DFT results

When the In$_3$Pd$_2$PtY$_3$(10-10) surface (P-62m) (19.7 Å thick film) is calculated with vdW-DF, the workfunction is 2.94 eV.

When the In$_4$AuNi(101) surface (P4/mmm) (14.6 Å thick film) is calculated with HSE06 hybrid DFT, the workfunction is 4.05 eV.

We ran DFT (PBEsol) on a (11-20) thin film of MoTiC (~8 Å thick, outermost Ti replaced by Al) and found that its workfunction is 4.14 eV.

We ran DFT (PBEsol) on a (101) thin film of Sc$_2$Sb (~7 Å thick, outermost Sc replaced by Lu) and found that its workfunction is 3.23 eV.

When the (101) surface of BaLa4 (I4/mmm) (3.7 Å film) is calculated with TASK, the workfunction is 2.29 eV.

We ran rVV10 on the PtTe$_5$(100) surface (P2/m) (20.4 Å thick film) and found that its workfunction is 4.93 eV.

When a neutral vacant Hf site (VHf) in a sheet of ZrHfS$_2$Te$_2$ (supercell size: 36 atoms) is calculated with DFT (PBEsol), the workfunction is 5.61 eV.

We ran HISS on the BiPd$_4$Pt$_4$(100) surface (I4/mmm) (16.9 Å thick film) and found that its workfunction is 4.94 eV.

When the Au$_2$YbSi$_2$(100) surface (I4/mmm) (10.6 Å thick film) is calculated with r²SCAN+SOC, the workfunction is 4.43 eV.

When the La$_4$Mg$_5$Ca(101) surface (P4/mmm) (15.4 Å thick film) is calculated with HSE03, the workfunction is 2.93 eV.

We ran r2SCAN meta-GGA on a (100) thin film of InCaN (roughly 11 angstroms thick, using the ordered phase's crystallographic axes) and found that its workfunction is 3.09 eV.

When the V$_2$Ti(10-10) surface (P6$_3$/mmc) (8.7 Å thick film) is calculated with SOGGA, the workfunction is 3.99 eV.

When a (100) thin film of In$_5$Hf$_2$ (thickness ≈ 10 Å) is calculated with HSE12, the workfunction is 3.84 eV.

When the Sc$_5$GeSe$_5$(100) surface (C2/m) (17.1 Å thick film) is calculated with DFT (PBEsol), the workfunction is 3.84 eV.

When the Mo$_3$VTa$_2$(101) surface (P4/mmm) (9.0 Å thick film) is calculated with HISS+SOC, the workfunction is 3.71 eV.

When the Rh$_2$LaB$_2$N(100) surface (I4/mmm) (9.7 Å thick film) is calculated with DFT (PBEsol), the workfunction is 3.99 eV.

When the AuMoZr$_2$(110) surface (P4/mmm) (7.2 Å thick film) is calculated with r²SCAN+SOC, the workfunction is 4.15 eV.

When the (110) surface of Ca4Mg5Sc (P4/mmm) (8.0 Å film) is calculated with DFT (PBEsol), the workfunction is 3.20 eV.

When the (110) surface of Ti3CrRu4 (P4/mmm) (8.6 Å film) is calculated with DFT (PBEsol), the workfunction is 4.66 eV.

When the Pd$_2$Pt$_5$Mg(100) surface (I4/mmm) (9.7 Å thick film) is calculated with DFT (PBEsol), the workfunction is 5.24 eV.

When the Pt$_2$Fe(001) surface (I4$_1$/amd) (5.7 Å thick film) is calculated with HSE06 hybrid DFT, the workfunction is 5.12 eV.

We ran BEEF-vdW on the Zn$_3$LaSi(100) surface (I4mm) (6.2 Å thick film) and found that its workfunction is 3.76 eV.

When the InRh$_2$Np$_2$(100) surface (P4/mbm) (3.7 Å thick film) is calculated with r2SCAN meta-GGA, the workfunction is 2.91 eV.

When a 2D sheet of CoTeI (Pmmn) (layer count 2) is calculated with rVV10, the workfunction is 5.26 eV.

We ran DFT (PBEsol) on the (100) surface of TiMo8 (C2/m) (18.0 Å film) and found that its workfunction is 4.08 eV.

When the perovskite IrSrO$_3$(001) surface (8.3 Å thick film) is calculated with DFT (PBEsol), the workfunction is 5.15 eV. As measured, IrSrO3 (orthorhombic perovskite, Pnma) has a work function of 5.3 eV (film, XPS secondary electron cut-off).

When a two-dimensional (2D) nanosheet of TaHfS2Se2 (C2/m) (1 layer) is calculated with r²SCAN+rVV10+SOC (remark: doubtful), the workfunction is 5.07 eV.

When a (110) thin film of YSi$_2$ (~8 Å thick, outermost Y replaced by Lu) is calculated with HISS+SOC, the workfunction is 3.97 eV.

When a (110) film of MnFeAl2 (about 8 Å thick, with In for the outermost Al) is calculated with DFT (PBEsol), the workfunction is 4.14 eV.

We ran DFT (PBEsol) on the Ga$_2$Pt$_2$Ba(100) surface (P4/nmm) (6.7 Å thick film) and found that its workfunction is 3.53 eV.

When the NiCoAs(10-10) surface (P-62m) (10.4 Å thick film) is calculated with DFT (PBEsol), the workfunction is 4.87 eV.

When the Pd$_2$Nb$_3$(101) surface (I4/mmm) (11.0 Å thick film) is calculated with r2SCAN meta-GGA, the workfunction is 4.24 eV.